Crystal & Space group & Case & Functional & Remark & Highest optical phonon frequency at Γ [cm⁻¹] & experiment \\
\hline
Cu2Al3 & P-3m1 & +0.8% biaxial strain in the (0001) plane & PBE & without LO-TO splitting & 341 & - \\
cubic nickel disilicide & Fm-3m, cubic & biaxial ε∥ = +1.5%, (001) plane & LDA & without LO-TO splitting & 357 & - \\
NaLiS & P63/mmc & - & PBE & without LO-TO splitting & 430 & - \\
rhombohedral stannous telluride & - & - & r2SCAN+rVV10 & without LO-TO splitting & 70 & SnTe (rock salt, Fm-3m): zone-centre TO phonon = 3.2 meV (4 K) \\
cubic Pt1 Si1 Ti1 & F-43m, cubic & -0.5% uniaxial strain parallel to [001] & PBE & without LO-TO splitting & 286 & - \\
monoclinic Ge1 O6 Si2 & C2, monoclinic & biaxial ε∥ = -1.6%, (010) plane & PBE & without LO-TO splitting & 1080 & - \\
orthorhombic Ti1 W1 & Cmmm, orthorhombic & biaxial ε∥ = -3%, (001) plane & EAM (force field) & without LO-TO splitting & 288 & - \\
trigonal Ge4 Pb3 Sn1 & P3m1, trigonal & - & PET-MAD-S 1.6 (machine-learned potential) & without LO-TO splitting & 242 & - \\
B1 indium mononitride & - & in the unit cell of ScN & MACE-MPA-0 (machine-learned potential) & without LO-TO splitting & 348 & InN (F-43m): highest zone-centre phonon = 457 cm⁻¹ (film, Raman scattering) \\
cubic Ge1 Si7 & P-43m, cubic & - & GFN1-xTB (tight binding) & without LO-TO splitting & 437 & - \\
orthorhombic Ni1 Si2 Zr1 & Pmn2_1, orthorhombic & - & MACE-MPA-0 (machine-learned potential) & without LO-TO splitting & 373 & - \\
orthorhombic Ba1 O6 Sn1 Sr1 Ti1 & Pmmm, orthorhombic & - & rigid-ion Morse (force field) & without LO-TO splitting & 751 & - \\
In4PAs3 & I-42m & - & GFN1-xTB (tight binding) & without LO-TO splitting & 324 & - \\
S1 Se1 W1 & - & 2D sheet & r2SCAN & without LO-TO splitting & 419 & - \\
tetragonal B1 Cl1 N2 Na4 & P4/mmm, tetragonal & in the unit cell of Cu4BN2Cl & PET-OMat-S (machine-learned potential) & without LO-TO splitting & 1672 & - \\
tetragonal As1 Ga4 P3 & P-4m2, tetragonal & biaxial ε∥ = -1.6%, (001) plane & GFN1-xTB (tight binding) & without LO-TO splitting & 345 & - \\